formula, symmetry, case, functional, calculated bandgap [eV], experiment
rhombohedral GaMg2Pt3, R-3m, -, DFT-r2SCAN, 0.00, -
CuAsTe, Pnma, -, r²SCAN+rVV10, 0.00, -
orthorhombic LaO9Ta3, Pnma, -, DFT-HSE06, 4.33, LaO9Ta3 (perovskite): band gap 3.87 eV
spinel ZnGa2O4, Fd-3m, -, QSGW, 6.45, -
tetragonal BiMgZr, P4/nmm, -, DFT-PBEsol, 0.00, -
hexagonal Bi3CuLa5, P63/mcm, -, r²SCAN+rVV10, 0.00, -
orthorhombic PbSe3Te, Pnma, -, DFT-HSE06, 0.53, -
cubic KNb2O6Sr, Fm-3m, -, DFT-r2SCAN, 0.00, -
rhombohedral F6GaRh, R-3, -, r²SCAN0, 5.41, -
triclinic MgMo3S4, P-1, -, DFT-HSE06, 1.87, -
Sr6GaN5, P63/mcm, -, DD-r²SCANH with spin-orbit coupling, 1.60, -
monoclinic BaMg6Si2, C2/m, -, DFT-r2SCAN, 0.00, -
CsCuZrS3, Cmcm, -, DD-r²SCANH with spin-orbit coupling, 1.71, band gap 1.42 eV (diffuse reflectance)
monoclinic Cu2HgS2Se2Sn, C2, -, DFT-HSE06, 0.53, -
cubic ordered In0.875Al0.125As, F-43m, -, DFT-HSE06, 0.62, -
tetragonal CrMg31O32, P4/mmm, -, r²SCAN0, 4.25, -
monoclinic N48NiW23, C2, -, DFT-HSE06, 0.65, -
triclinic Hf15O32W, P1, -, DFT-HSE06, 2.98, -
orthorhombic AlPSeZn, Pmn21, -, DD-RSH-CAM with spin-orbit coupling, 3.09, -
AgCuIn2Te4, I-42m, -, r²SCAN+rVV10, 0.24, -
orthorhombic Ba3GeO4, Pmn21, -, DFT-HSE06, 3.54, -
tetragonal HgP2, P43212, -, DD-r²SCANH with spin-orbit coupling, 1.76, -
Cu2Al2Te3S, C2, -, DFT-HSE06, 2.06, -
cubic MgO, F-43m, -, QSGW, 8.44, MgO (Fm-3m): band gap 7.7 eV (approximate)
tetragonal AlCu2GaTe4, I-4, -, DFT-HSE06, 1.57, "AlCu2GaTe4 (alloy, I-42d): band gap 1.45 eV (nanostructure)"
rocksalt BiLu, Fm-3m, -, r²SCANh, 0.00, "band gap 0 eV (metallic, no gap)"
orthorhombic Al2Ba3N4, Pnna, -, HSE06 with spin-orbit coupling, 2.63, -
bixbyite In2O3, Ia-3, -, DFT-HSE06, 2.65, band gap 2.8 eV (cubic)
monoclinic CsO8V3, P21/m, -, DD-r²SCANH with spin-orbit coupling, 4.38, -
monoclinic Ca5O6V, C2/m, -, r²SCAN+U, 2.38, -
monoclinic CdCu2GeSe2Te2, C2, -, HSE06 with spin-orbit coupling, 0.66, -
monoclinic Cs2O9Ti4, C2/m, start: r²SCAN, GW (G₀W₀@r²SCAN), 5.29, -